Simulation summary

* tetragonal lithium metaaluminate (space group P4/mmm): MACE-MPA-0 (machine-learned potential) volume per atom 7.8 Å³ per atom; vs observed: LiAlO2 (P41212): volume 10.43 Å³/atom (345 K, diffraction)
* NbWS4 (space group P-6m2), neutral W interstitial, 24-atom cell: DFT (LDA) (remark: doubtful) density of electronic states g(E) within roughly 0.4 eV on either side of the Fermi level 0.360 states/eV per atom
* tetragonal Cs2RbGa9 (space group I-4m2): DFT-PBEsol (remark: doubtful: it includes the strain energy of another functional's geometry) mixing energy relative to RbGa3 and CsGa3 in the I-4m2 structure -0.951 meV atom⁻¹
* (010)-oriented monoclinic In2AlPAs2 surface (space group Cm), 6.3 Å film: PBEsol+D3(BJ) electron affinity χ 4.58 eV